DFT results

DFT (PBEsol) gives PbHgF<sub>3</sub> (R3c, rhombohedral) a V/N of 17.2 Å^3/atom.
DFT-LDA gives RbGaO2 (Fd-3m) (+2% biaxial strain in the (001) plane) a V/N of 17.9 Å^3/atom.
DFT (PBE) gives HfZrO4 (P21/m) (+2.4% biaxial strain in the (010) plane, other dimensions held) a mean biaxial stress (tension positive) of 7.292 GPa.
DFT-LDA gives ordered Sn<sub>0.5</sub>Ge<sub>0.25</sub>Si<sub>0.25</sub> (R3m, rhombohedral) ((0001) biaxial strain, ε = +1.2%) a total energy per atom referenced to zero strain of 3.149 meV/atom and a mean biaxial stress (tension positive) of 1.567 GPa.
DFT-LDA gives ordered MoTe<sub>0.5</sub>Se<sub>0.5</sub> (P3m1, trigonal) (remark: doubtful: it includes the strain energy of another functional's geometry) a formation energy from the elements of 0.07 eV atom⁻¹.
PET-OMAD-S (machine-learned potential) predicts that Sr<sub>2</sub>TiSnO<sub>6</sub> (I4/m, tetragonal) (+3% [001] uniaxial strain) has a total energy per atom referenced to zero strain of 7.672 meV/atom and an axial stress under uniaxial loading (tensile positive) of 6.377 GPa.
DFT-LDA gives AgCu<sub>2</sub>Sn (P-6m2, hexagonal) a formation energy from the elements of 0.18 eV atom⁻¹.
DFT-LDA gives rutile SnO<sub>2</sub> (P4<sub>2</sub>/mnm, tetragonal) a bulk modulus B of 213 GPa. In experiments on it, the bulk modulus is 205 GPa.
DFT (PBE) predicts that ordered Ga<sub>0.5</sub>Al<sub>1.5</sub>O<sub>3</sub> (Cm, monoclinic) (+1% [100] uniaxial strain) has a maximum first-shell bond length around oxygen of 2.083 angstrom and a mean transverse strain ε<sub>trans</sub> of -0.278 %.
r2SCAN meta-GGA gives Cs<sub>2</sub>CO<sub>3</sub> (P6<sub>3</sub>/mcm, hexagonal) (lattice fixed to that of Tl<sub>2</sub>CO<sub>3</sub>) an average electron effective mass of 0.52 m_0.
MACE-MPA-0 (machine-learned potential) predicts that Ba<sub>2</sub>ScBiO<sub>6</sub> (P4/mmm, tetragonal) (remark: without LO-TO splitting) has a top zone-centre optical mode of 567 1/cm.
r2SCAN meta-GGA gives WZ InP (external pressure of 3 GPa) a V/N of 24.7 Å^3/atom. Experiment gives InP (F-43m) at ambient pressure a volume of 25.27 Å³/atom (diffraction).
r2SCAN meta-GGA gives TaVCN (Pmm2, orthorhombic) (+0.75% [100] uniaxial strain) a V/N of 10.1 Å^3/atom.
DFT (PBE) gives TeCrO6 (Pm) (remark: doubtful: it includes the strain energy of another functional's geometry) a formation energy from the elements of -0.80 eV atom⁻¹.
PET-OMAD-S (machine-learned potential) predicts that LaAgPbSb (P4/nmm, tetragonal) (remark: without LO-TO splitting) has a top zone-centre optical mode of 132 1/cm.
HSE06@PBE gives W3MoSe8 (P-6m2) (-1% biaxial strain in the (0001) plane) a theoretical bandgap of 1.24 eV.